Simulation summary

Formula	Symmetry	Theory	Remark	Result	experiment
ZnCo2O4	Fd-3m	PBE0	the highest polar mode's	TO phonon at Γ 689 cm⁻¹	-
hexagonal LaBr3	P63/m	BLYP	-	theoretical band gap 2.67 eV	band gap 5.9 eV